Simulation summary

[LDA] Cd₂ZnS₃ (Imm2), I_S center (next to 2 Cd and 2 Zn), 1 in 15: calculated widest gap near the Fermi level = 1.015 eV, calculated gap between filled and empty levels = 0.000 eV
[B3LYP] CdCr2Se4 (I41/amd): calculated widest gap near the Fermi level = 1.625 eV, calculated gap between filled and empty levels = 1.625 eV, largest spin moment on one atom = 3.066 μB [expt.: CdCr2Se4 (spinel, Fd-3m): optical gap 1.32 eV (298 K, optical absorption edge)]
[HSE06] wurtzite CdS (P63mc), neutral Cd interstitial, 36-atom cell: calculated widest gap near the Fermi level = 1.150 eV, largest spin moment on one atom = 0.000 μB [expt.: undoped CdS (P63mc): band gap 2.5 eV]
[r2SCAN+D3(BJ)] BaH₂ (Pnma): calculated widest gap near the Fermi level = 3.270 eV, calculated gap between filled and empty levels = 3.270 eV
[HSE06@PBE] InGaSeTe, neutral V_Se center in a sheet, 36-atom cell: calculated widest gap near the Fermi level = 0.932 eV, calculated gap between filled and empty levels = 0.932 eV
[optB88-vdW] scheelite SrWO₄ (I4₁/a), P_O center, 1 in 16: calculated widest gap near the Fermi level = 1.727 eV, calculated gap between filled and empty levels = 0.399 eV
[HSE06] Li₂PdH₄ (I4/mmm), neutral V_H center, 28-atom cell: calculated widest gap near the Fermi level = 1.214 eV, calculated gap between filled and empty levels = 0.289 eV, net spin moment of the cell = 0.999 μB, largest spin moment on one atom = 0.378 μB
[RPBE] GeSi3 (P1), P substituting for Ge (site 1 of 3), 1 in 6: calculated widest gap near the Fermi level = 0.559 eV, calculated gap between filled and empty levels = 0.000 eV
[mBJ] Ga₂AlN₃ (P3m1): calculated widest gap near the Fermi level = 3.570 eV, calculated gap between filled and empty levels = 3.570 eV [expt.: Ga2AlN3 (alloy, P63mc): band gap 4.09 eV (film, photoluminescence peak)]
[PBE0@PBE] WMoO₆ (P4mm): calculated widest gap near the Fermi level = 2.406 eV, calculated gap between filled and empty levels = 2.406 eV
[GGA-PBE] hexagonal La₂O₃, neutral V_O center (6-fold site), 30-atom cell: calculated widest gap near the Fermi level = 2.965 eV, calculated gap between filled and empty levels = 0.581 eV [expt.: undoped La2O3 (P-3m1): band gap 5.7 eV]
[r²SCAN] Ge₃N₄ (I4̄3d), In_Ge center, 8.33% In: calculated widest gap near the Fermi level = 2.071 eV, calculated gap between filled and empty levels = 0.000 eV
[WC] KPt₂S₃ (R3̄m): calculated widest gap near the Fermi level = 1.254 eV, calculated gap between filled and empty levels = 1.254 eV
[HSE06@PBE] SbSeI (Pnma): calculated widest gap near the Fermi level = 1.975 eV, calculated gap between filled and empty levels = 1.975 eV [expt.: optical gap 1.63 eV (optical absorption)]
[GGA-PBE] Mg2CdZnTe4 (P1), Sb substituting for Zn (site 2 of 2), 1 in 4: calculated widest gap near the Fermi level = 0.826 eV, calculated gap between filled and empty levels = 0.000 eV
[GFN1-xTB (tight binding)] Si18C17As (R3m): calculated widest gap near the Fermi level = 2.353 eV, calculated gap between filled and empty levels = 0.000 eV
[HSE06] SiGe₅N₈ (Pm), neutral V_Ge center (site 4 of 5), 42-atom cell (remark: doubtful): calculated widest gap near the Fermi level = 1.560 eV
[GGA-PBE] Pb₂SeTe (Pm), Au_Pb center (site 1 of 6), 1 in 12: calculated widest gap near the Fermi level = 0.272 eV, calculated gap between filled and empty levels = 0.000 eV [expt.: undoped PbSe0.5Te0.5 (alloy, Fm-3m): band gap 0.3 eV (300 K, optical gap)]
[r2SCAN+rVV10] rock-salt LiH, Pb_Li center, 1 in 27: calculated widest gap near the Fermi level = 2.068 eV, calculated gap between filled and empty levels = 0.000 eV
[HSE06@PBE] MgInAlO₄ (R3m), Zn_Mg center, 1 in 4: calculated widest gap near the Fermi level = 3.890 eV, calculated gap between filled and empty levels = 3.890 eV
[SCAN] Ga₂AlP₃ (C2/m), C_P center (next to 2 Al, 1 Ga and 1 P), 16.7% C: calculated widest gap near the Fermi level = 0.433 eV, calculated gap between filled and empty levels = 0.000 eV
[r²SCAN] InAl₂N₃ (P3m1), Hg_In center (site 1 of 2), 1 in 8: calculated widest gap near the Fermi level = 1.111 eV, calculated gap between filled and empty levels = 0.000 eV
[HSE06@PBE] GeC₃ (P4̄m2): calculated widest gap near the Fermi level = 2.301 eV, calculated gap between filled and empty levels = 2.301 eV
[LDA] BaSi₆N₈O (Imm2), neutral Siᵢ center, 32-atom cell (remark: doubtful): calculated widest gap near the Fermi level = 1.020 eV
[HSE06@PBE] CdTe, Hg_Cd center, 1 in 16: calculated widest gap near the Fermi level = 1.223 eV, calculated gap between filled and empty levels = 1.223 eV [expt.: undoped CdTe (zinc blende, F-43m): band gap 1.5 eV]
[PBE0] MoSeS (P3̄m1), Sb_Se center (site 1 of 2), 8.33% Sb: calculated widest gap near the Fermi level = 0.526 eV, calculated gap between filled and empty levels = 0.000 eV, net spin moment of the cell = 1 μB, largest spin moment on one atom = 0.181 μB [expt.: MoSeS (P3m1): band gap 1.96 eV (film, 1 layer, 13 K, scanning tunnelling spectroscopy)]
[GGA-PBE] Mg₃CdZn₂O₆ (P3m1), neutral Mg_Zn center (site 1 of 2), 36-atom cell: calculated widest gap near the Fermi level = 0.958 eV, calculated gap between filled and empty levels = 0.958 eV
[HSE06@PBE] rutile HfO₂: calculated widest gap near the Fermi level = 5.788 eV, calculated gap between filled and empty levels = 5.788 eV [expt.: HfO2 (monoclinic, P21/c): band gap 5.7 eV]
[r²SCAN] Zn₄SSeTe₂ (Amm2), Cu_Zn center (next to 2 Se and 2 Te), 25% Cu: calculated widest gap near the Fermi level = 0.839 eV, calculated gap between filled and empty levels = 0.000 eV
[HSE06@PBE] monoclinic K₂SnBr₆, Se_Br center (site 3 of 3), 4.17% Se: calculated widest gap near the Fermi level = 1.720 eV, calculated gap between filled and empty levels = 1.720 eV, net spin moment of the cell = 1 μB, largest spin moment on one atom = 0.329 μB
[HSE06] GaSc₂N₃ (P3m1), neutral V_Ga center (site 1 of 2), 36-atom cell: calculated widest gap near the Fermi level = 0.904 eV, calculated gap between filled and empty levels = 0.791 eV, net spin moment of the cell = 3 μB, largest spin moment on one atom = 0.650 μB
[LAK] SnGeSiN4 (Pm), Ga substituting for Ge (site 1 of 2), 1 in 4: calculated widest gap near the Fermi level = 1.770 eV, calculated gap between filled and empty levels = 0.000 eV